Calculated properties

Within PET-OMat-S (machine-learned potential), ordered Ta0.25Nb0.75Mo in #47 (uniaxial [010] strain of +0.8%) (remark: without LO-TO splitting) is found to have a highest optical phonon frequency at Γ of 247 cm^-1.
Ti3S4Te2 in #156 (at the lattice parameters of Zr3S4Te2) was studied in r2SCAN+D3(BJ) (remark: without LO-TO splitting), where its highest optical phonon frequency at Γ equals 319 cm^-1.
Within PBEsol, BaCu2Al in R-3m (remark: without LO-TO splitting) is found to have a highest optical phonon frequency at Γ of 320 cm^-1.
Y2Cu2Ga in #65 was studied in LDA, where its DOS near EF (about ±0.2 eV) equals 0.737 states/eV per atom.
Experiment gives SiS2 (I-42d) a volume of 21.34 Å³/atom (diffraction). CdI2-type silicon disulfide was studied in r2SCAN+D3(BJ), where its average volume per atom equals 18 Å^3/atom.
Measurements on unstrained NbC (Fm-3m) find a volume of 11.16 Å³/atom (diffraction). B1 niobium carbide ((110)-plane biaxial strain: -1%) was studied in r2SCAN, where its average volume per atom equals 11 Å^3/atom.
Within r2SCAN+D3(BJ)+SOC, In4P3Bi in Amm2 is found to have an average volume per atom of 28 Å^3/atom.
Within LDA, Al5InAs6 in #162 is found to have a DOS near EF (about ±0.4 eV) of 0.318 states/eV per atom.
Within r2SCAN, Ca2MgO3 in #71 is found to have a theoretical lowest direct band-gap energy E_dir of 4.979 eV.
Mo2SSeTe2 in #160 ((0001)-plane biaxial strain: +2.4%) was studied in r2SCAN+rVV10 (remark: without LO-TO splitting), where its highest optical phonon frequency at Γ equals 399 cm^-1.
ordered Mg0.5Zn0.5Te in #26 ((100)-plane biaxial strain: +1.2%) was studied in OFR2, where its energy relative to the unstrained structure equals 1.616 meV atom⁻¹ and its average in-plane stress (σxx + σyy)/2 (tensile > 0) equals 1.006 GPa.
Within MVS, Ti2CoAl3 in #123 is found to have a DOS near EF (about ±0.2 eV) of 0.776 states/eV per atom.
Measurements on unstrained SnO2 (P42/mnm) find a volume of 11.91 Å³/atom (diffraction). Within rigid-ion Morse (force field), cassiterite (tin dioxide) (uniaxial [100] strain of +1.2%) is found to have an average volume per atom of 12 Å^3/atom.
Within LAK, GaAlB2N4 in #6 ((010)-plane biaxial strain: +1.5%) is found to have an energy relative to the unstrained structure of 7.087 meV atom⁻¹ and an average in-plane stress (σxx + σyy)/2 (tensile > 0) of 9.887 GPa.
Within PBEsol, Cu2CdHfSe2Te2 in #42 ((001)-plane biaxial strain: +1%) is found to have an energy relative to the unstrained structure of 0.878 meV atom⁻¹ and an average in-plane stress (σxx + σyy)/2 (tensile > 0) of 0.536 GPa.
AgAuBr2Cl2 in #2 ((001)-plane biaxial strain: -1.5%) was studied in r2SCAN+D3(BJ), where its energy relative to the unstrained structure equals 0.756 meV atom⁻¹ and its average in-plane stress (σxx + σyy)/2 (tensile > 0) equals -0.320 GPa.
Sr8RuIr3 in #221 (uniaxial [111] strain of +2%) was studied in LDA, where its DOS near EF (about ±0.4 eV) equals 0.675 states/eV per atom, its energy relative to the unstrained structure equals 0.465 meV atom⁻¹ and its axial stress under uniaxial loading (tensile positive) equals 0.291 GPa.
CaRh2GaSi in #107 was studied in AM05, where its formation energy per atom equals -0.9 eV/atom.
Within PBEsol, potassium hexafluorotantalate in #132 is found to have a min. optical phonon freq. at Γ (imag. as negative) of 18.91 cm^-1, a direction-averaged optical dielectric constant of 2.045, a directionally averaged long-wavelength refractive index of 1.430 and a Δn (ne − no) of 0.006.
Within PBEsol, Cd3STe2 in #156 (remark: without LO-TO splitting) is found to have a highest optical phonon frequency at Γ of 262 cm^-1.
Within PBEsol, ZnMg3S3Se in #160 (+1.5% equibiaxial strain in (11-20), other strain components zero) is found to have a min. optical phonon freq. at Γ (imag. as negative) of 41.64 cm^-1, a direction-averaged optical dielectric constant of 4.790 and a directionally averaged long-wavelength refractive index of 2.188.
Within r2SCAN, InGa4PAs4 in #160 ((0001)-plane biaxial strain: +0.75%) is found to have a min. optical phonon freq. at Γ (imag. as negative) of 40.09 cm^-1.
Within LDA, VW2B2 in #127 is found to have a formation energy per atom of -0.6 eV/atom.
hexagonal Mn3Ge ((0001)-plane biaxial strain: +2.4%) was studied in r2SCAN, where its min. optical phonon freq. at Γ (imag. as negative) equals 101.7 cm^-1.
Within SevenNet-0 (machine-learned potential), GdMnCo4 in #216 (remark: not the ground state; without LO-TO splitting) is found to have a highest optical phonon frequency at Γ of 282 cm^-1.
Within PBEsol, KCd2InTe4 in I-42m is found to have a Γ-point frequency of the computational cell's topmost phonon branch of 171.2 cm^-1.
Within r2SCAN+D3(BJ), VMoNbS6 in Cm (+2% biaxial strain in the (001) plane, other dimensions held) is found to have a mean nearest-neighbour (NN) spacing of 2.388 Å, a distance from niobium to the closest atom in its first coordination shell of 2.451 Å and a longest center-to-vertex distance in the Nb coordination polyhedron of 2.479 Å.
Na2Fe2OTe2 in #139 was studied in PBEsol, where its bulk modulus equals 45 GPa.
Within PET-MAD-S 1.6 (machine-learned potential), Pb2Sn2HgS5 in #8 is found to have a min. optical phonon freq. at Γ (imag. as negative) of 27.04 cm^-1.
Within r2SCAN, RbNiPF6 in #143 is found to have a maximum site-projected spin moment of 1.670 Bohr magnetons.
Within HSE06, CsPbCO3F in P-6m2 (+0.5% biaxial strain in the (0001) plane) is found to have an out-of-plane strain normal to (0001) of -0.357 %.
Ni5Tl in #65 was studied in r2SCAN, where its DOS near EF (about ±0.2 eV) equals 1.060 states/eV per atom, its spin polarization near the Fermi level equals -67.66 % and its maximum site-projected spin moment equals 0.654 Bohr magnetons.